Simulation summary

[PBEsol] Al2B5N7 (No. 160), Zn substitutional on B (site 2 of 5), 20% Zn-doped: calculated widest gap near the Fermi level = 2.050 eV, calculated gap between filled and empty levels = 0.000 eV
[evGW0@r2SCAN] La3CuGeS7 (P63), P substituting for S (site 2 of 3), 1 in 14: calculated widest gap near the Fermi level = 2.133 eV; vs experimental value: undoped La3CuGeS7 (P63): band gap 2.57 eV
[PBEsol] chalcopyrite silver aluminum telluride, P_Te, site fraction 1/16: calculated widest gap near the Fermi level = 1.132 eV, calculated gap between filled and empty levels = 0.000 eV; vs experimental value: undoped AgAlTe2 (chalcopyrite, I-42d): band gap 2.27 eV (direct)
[HSE06] cotunnite hafnia, Cu_Hf, 12.5% Cu-doped: calculated widest gap near the Fermi level = 3.390 eV, calculated gap between filled and empty levels = 1.341 eV, net spin moment of the cell = 1 μB, largest spin moment on one atom = 0.443 μB; vs experimental value: undoped HfO2 (monoclinic, P21/c): band gap 5.8 eV
[PBEsol] B-tantala, V_O^{0} (site 3 of 3), simulation box of 28 atoms: calculated widest gap near the Fermi level = 2.086 eV, calculated gap between filled and empty levels = 0.476 eV; vs experimental value: undoped Ta2O5 (Amm2): band gap 4.0 eV (powder, diffuse reflectance)
[SCAN0] SnTi2Ba3O9 (#35), V_Ti^{0}, simulation box of 30 atoms (remark: doubtful): calculated widest gap near the Fermi level = 2.321 eV
[evGW0@r2SCAN] BiCd2AsO6 (#36), V_O^{0} (site 2 of 4), simulation box of 40 atoms: calculated widest gap near the Fermi level = 3.723 eV, calculated gap between filled and empty levels = 3.723 eV
[LDA] Cd4MgTe5 (#160): calculated widest gap near the Fermi level = 0.672 eV, calculated gap between filled and empty levels = 0.672 eV
[HISS] Be2BO3F (R-3c): calculated widest gap near the Fermi level = 9.127 eV, calculated gap between filled and empty levels = 9.127 eV
[HSE06] SnLa2SrO6 (#146), Ce_La (site 2 of 2), site fraction 1/8 (remark: doubtful): calculated widest gap near the Fermi level = 2.653 eV
[HSE06] LiFePO4 (Cmcm), neutral Fe vacancy, 28-atom cell: calculated widest gap near the Fermi level = 1.362 eV, calculated gap between filled and empty levels = 1.111 eV, net spin moment of the cell = 14 μB, largest spin moment on one atom = 4.212 μB
[LAK] cubic perovskite KTO, Li_Ta, site fraction 1/8: calculated widest gap near the Fermi level = 2.536 eV, calculated gap between filled and empty levels = 0.000 eV; vs experimental value: undoped KTaO3 (Pm-3m): band gap 3.5 eV (powder, diffuse reflectance)
[HSE06] Cd7MgTe8 (#8), S_Te (site 3 of 8), site fraction 1/24: calculated widest gap near the Fermi level = 1.559 eV, calculated gap between filled and empty levels = 1.559 eV
[WC] tetragonal STO (#140): calculated widest gap near the Fermi level = 1.899 eV, calculated gap between filled and empty levels = 1.899 eV; vs experimental value: band gap 3.26 eV (perovskite, single crystal, 3 K, optical absorption)
[HISS] hexagonal perovskite Ta4Ba5O15, Gd_Ba (site 1 of 3), site fraction 1/5 (remark: doubtful: the cell isn't fully relaxed): calculated widest gap near the Fermi level = 4.980 eV, calculated gap between filled and empty levels = 0.000 eV, net spin moment of the cell = 7 μB, largest spin moment on one atom = 6.980 μB; vs experimental value: undoped Ta4Ba5O15 (P-3m1): band gap 3.98 eV (powder, UV-vis diffuse reflectance)
[PBEsol+SOC] M-type GdTaO4 (C2/c), Sc substituting for Gd, 1 in 4: calculated widest gap near the Fermi level = 3.362 eV, calculated gap between filled and empty levels = 3.362 eV
[PBEsol] CrYO4F (#12), V_Cr^{0}, simulation box of 28 atoms: calculated widest gap near the Fermi level = 1.185 eV, calculated gap between filled and empty levels = 0.206 eV
[RS-DDH] Ag3PSe4 (#31): calculated widest gap near the Fermi level = 1.287 eV, calculated gap between filled and empty levels = 1.287 eV
[r2SCAN] monoclinic wolframite scandium niobate, substitutional vanadium impurity at the Sc site, site fraction 1/4 (remark: doubtful): calculated widest gap near the Fermi level = 1.997 eV; vs experimental value: undoped ScNbO4 (monoclinic wolframite-type, P2/c): band gap 4.8 eV (powder, UV-vis diffuse reflectance)
[SCAN+rVV10] Ag2BaSiSe2Te2 (#5), As_Se, site fraction 1/8: calculated widest gap near the Fermi level = 0.714 eV, calculated gap between filled and empty levels = 0.000 eV
[HSE06] cubic calcium fluoride: calculated widest gap near the Fermi level = 9.493 eV, calculated gap between filled and empty levels = 9.493 eV; vs experimental value: band gap 12.0 eV (approximate value)
[HISS+SOC] Al3GaSb4 (#121), In_Al (site 1 of 3), site fraction 1/12: calculated widest gap near the Fermi level = 1.392 eV, calculated gap between filled and empty levels = 1.392 eV
[HSE06] Al2Fe3Si3 (#2), Ga_Al (15-fold site), site fraction 1/8: calculated widest gap near the Fermi level = 1.059 eV, calculated gap between filled and empty levels = 1.059 eV; vs experimental value: undoped Al2Fe3Si3 (P-1): band gap 0.18 eV (polycrystal, Arrhenius plot of resistivity)
[DD-RSH-CAM] Al3Sc5N8 (#10), Hg_Al (site 1 of 2), site fraction 1/6: calculated widest gap near the Fermi level = 0.592 eV, calculated gap between filled and empty levels = 0.000 eV
[PBEsol0] PbCuYS3 (#62), Sn_Pb, site fraction 1/8: calculated widest gap near the Fermi level = 3.008 eV, calculated gap between filled and empty levels = 3.008 eV
[HSE06] MnKRb2F6 (#87): calculated widest gap near the Fermi level = 3.784 eV, calculated gap between filled and empty levels = 3.784 eV, largest spin moment on one atom = 3.473 μB
[r2SCAN+D4] Hg2OCl (#2): calculated widest gap near the Fermi level = 2.081 eV, calculated gap between filled and empty levels = 2.081 eV
[DD-r2SCANH+SOC] MoSr2O5 (#12): calculated widest gap near the Fermi level = 5.361 eV, calculated gap between filled and empty levels = 5.361 eV
[vdW-DF] PdRb2Cl4F2 (#12), Cu_Pd, site fraction 1/4 (remark: doubtful): calculated widest gap near the Fermi level = 0.397 eV
[HSE06] PbK2SSe (#2), V_Se^{0}, simulation box of 30 atoms: calculated widest gap near the Fermi level = 1.238 eV, calculated gap between filled and empty levels = 0.640 eV
[HSE06] iron indium selenide (FeIn2Se4) (#82), Cu_Fe, site fraction 1/5 (remark: doubtful): calculated widest gap near the Fermi level = 1.187 eV, calculated gap between filled and empty levels = 1.187 eV
[HSE06] BaSb2B2O7 (No. 155), Zn substitutional on B, 1/6 substitution (remark: doubtful: the cell isn't fully relaxed): calculated widest gap near the Fermi level = 3.068 eV, calculated gap between filled and empty levels = 0.000 eV